Calculated properties

BiIO4 (Pca2_1), oxygen-site phosphorus (P(O)) (site 2 of 4), 1 out of 16 | B3PW91 (remark: doubtful) | calculated widest gap near the Fermi level 1.361 eV [lab value: undoped BiIO4 (Pca21): optical gap = 3.2 eV (powder, indirect, hydrothermal 24 h, 30 nm crystallites, diffuse reflectance Tauc plot)]
KRhSe2 (R3m) | HSE06 | calculated widest gap near the Fermi level 1.801 eV | calculated gap between filled and empty levels 1.801 eV
Cd8S7Se (R3m), neutral cadmium interstitial (Cd(i)), cell size N_atoms = 48 | r2SCAN | calculated widest gap near the Fermi level 0.810 eV | calculated gap between filled and empty levels 0.172 eV
Cr3GaSe8Ti (R3m), neutral selenium interstitial (Se(i)), cell size N_atoms = 26 | HSE06 | calculated widest gap near the Fermi level 0.536 eV | calculated gap between filled and empty levels 0.536 eV | net spin moment of the cell 18 μB | largest spin moment on one atom 3.175 μB
Cd3Mg2S2Se3 (Cm) | PBEsol (remark: doubtful: it relaxed to a cell whose proportions differ from the given one's by over 8%) | calculated widest gap near the Fermi level 1.135 eV | calculated gap between filled and empty levels 1.135 eV
BaSi2 (Pnma) | HSE06 | calculated widest gap near the Fermi level 1.215 eV | calculated gap between filled and empty levels 1.215 eV [lab value: band gap = 1.24 eV (diffuse reflectance)]
ferroelectric LiNbO3, neutral interstitial fluorine atom (F(i)), cell size N_atoms = 40 | sX-LDA (remark: doubtful) | calculated widest gap near the Fermi level 3.000 eV [lab value: undoped LiNbO3 (trigonal, R3c): band gap = 4.0 eV]
Al2O3 (Cm), neutral aluminum vacancy defect (Vac(Al)), cell size N_atoms = 30 | TASK | calculated widest gap near the Fermi level 4.811 eV | calculated gap between filled and empty levels 0.067 eV [lab value: undoped Al2O3 (α (sapphire), R-3c): band gap = 8.8 eV]
Mg6SnO8 (Fm-3m), S substituting for O (6-fold site), 12.5% S | rSCAN | calculated widest gap near the Fermi level 3.730 eV | calculated gap between filled and empty levels 3.730 eV
Sc5Al3N8 (P4mm), neutral Sc vacancy (site 1 of 4), 32-atom cell | RS-DDH (remark: doubtful) | calculated widest gap near the Fermi level 1.021 eV | net spin moment of the cell 0.250 μB | largest spin moment on one atom 0.060 μB
InO4V-V, indium-site antimony (Sb(In)), 1 out of 4 | PBEsol (remark: doubtful) | calculated widest gap near the Fermi level 0.824 eV
tetragonal perovskite O3SnTi | MVS | calculated widest gap near the Fermi level 1.088 eV | calculated gap between filled and empty levels 1.088 eV [lab value: O3SnTi (R-3): band gap = 1.82 eV (powder, diffuse reflectance)]
Fe4Si3Ti (P4/mmm), neutral silicon vacancy defect (Vac(Si)) (site 3 of 3), cell size N_atoms = 32 | HSE06 | calculated widest gap near the Fermi level 0.614 eV | calculated gap between filled and empty levels 0.000 eV
carbon nitride imide (HC2N3), neutral nitrogen interstitial (N(i)), cell size N_atoms = 48 | HSE06 | calculated widest gap near the Fermi level 2.344 eV | calculated gap between filled and empty levels 2.344 eV | net spin moment of the cell 1 μB
wurtz-kesterite Ag2S4SiZn, silicon-site germanium (Ge(Si)), 1 out of 4 | r2SCAN+rVV10 | calculated widest gap near the Fermi level 1.984 eV | calculated gap between filled and empty levels 1.984 eV [lab value: undoped Ag2S4SiZn (monoclinic, Pc): band gap = 3.28 eV (direct)]
GaInO3 II | evGW0@r2SCAN | calculated widest gap near the Fermi level 3.524 eV | calculated gap between filled and empty levels 3.524 eV [lab value: GaInO3 (β-Ga2O3 type, C2/m): band gap = 3.3 eV (approximate)]
Cr3KO8 (P-1), neutral oxygen vacancy defect (Vac(O)) (site 1 of 3), cell size N_atoms = 36 | HISS | calculated widest gap near the Fermi level 2.905 eV | calculated gap between filled and empty levels 2.905 eV | net spin moment of the cell 11 μB | largest spin moment on one atom 2.518 μB
Cd2ZnTe3 (P1), Al substituting for Zn (site 2 of 2), 1 in 4 | TM | calculated widest gap near the Fermi level 0.822 eV | calculated gap between filled and empty levels 0.000 eV
K<sub>2</sub>HfH<sub>6</sub> (#189), substitutional rubidium impurity at the potassium site, 25% Rb-doped | HSE06 | calculated widest gap near the Fermi level 4.799 eV | calculated gap between filled and empty levels 4.799 eV
Sn3PtS5Se3 (Pm), N substituting for S (site 1 of 5), 1 in 10 | HSE06+D3(BJ) | calculated widest gap near the Fermi level 1.127 eV | calculated gap between filled and empty levels 1.127 eV | net spin moment of the cell 1 μB | largest spin moment on one atom 0.608 μB
AsCdPSi (Cc), cadmium-site thallium (Tl(Cd)), 1 out of 8 | TASK | calculated widest gap near the Fermi level 1.073 eV | calculated gap between filled and empty levels 0.000 eV
PbSnTe2 (R3m), neutral tin-on-lead antisite defect (Sn(Pb)), cell size N_atoms = 28 | r2SCAN | calculated widest gap near the Fermi level 0.585 eV | calculated gap between filled and empty levels 0.585 eV
Si, rhenium on a lattice site (Re(Si)), 1 out of 32 | LDA | calculated widest gap near the Fermi level 0.601 eV | calculated gap between filled and empty levels 0.000 eV [lab value: undoped Si (diamond structure, Fd-3m): band gap = 1.1 eV (0 K)]
CaO, oxygen-site germanium (Ge(O)), 6.25% Ge doping | HSE06 (remark: doubtful) | calculated widest gap near the Fermi level 1.505 eV [lab value: undoped CaO (NaCl type, Fm-3m): band gap = 7.0 eV (approximate value)]